Simulation summary

Q: What does r2SCAN + SOC give for RaTlIO<sub>6</sub> in #149?
A: The r2SCAN gap with the coupling is 2.06 eV.

Task: estimate the r2SCAN + SOC result for InAg<sub>3</sub>F<sub>6</sub> in #167.
Answer: r2SCAN gap with the coupling 1.24 eV

Task: estimate the r2SCAN + SOC result for CuNaI<sub>2</sub>Br<sub>6</sub> in #2.
Answer: r2SCAN gap with the coupling 0.00 eV

Q: What does r2SCAN + SOC give for Ca3Ga2P4 in Pnnm?
A: The r2SCAN gap with the coupling is 0.94 eV.

Q: What does r2SCAN + SOC give for C12H6O2S2 in P21/c?
A: The r2SCAN gap with the coupling is 1.97 eV.

Experimentally, SnCsCl3 (Pm-3m) has a band gap of 2.83 eV (cubic perovskite, powder, 300 K, UV-visible diffuse reflectance).
Task: estimate the r2SCAN + SOC result for cubic SnCsCl<sub>3</sub>.
Answer: r2SCAN gap with the coupling 0.49 eV

Q: What does r2SCAN + SOC give for C6H4BrClO in P21/c?
A: The r2SCAN gap with the coupling is 3.68 eV.

Q: What does r2SCAN + SOC give for ZnCaBaS<sub>3</sub> in #63?
A: The r2SCAN gap with the coupling is 2.53 eV.

Task: estimate the r2SCAN + SOC result for LiTl2GaI4 in P2/m.
Answer: r2SCAN gap with the coupling 1.47 eV

Task: estimate the r2SCAN + SOC result for C<sub>7</sub>H<sub>13</sub>BF<sub>3</sub>N in #11.
Answer: r2SCAN gap with the coupling 7.17 eV

Task: estimate the r2SCAN + SOC result for SnAuYTe<sub>3</sub> in #62.
Answer: r2SCAN gap with the coupling 0.64 eV

Task: estimate the r2SCAN + SOC result for AlRb<sub>3</sub>P<sub>2</sub> in #72.
Answer: r2SCAN gap with the coupling 0.96 eV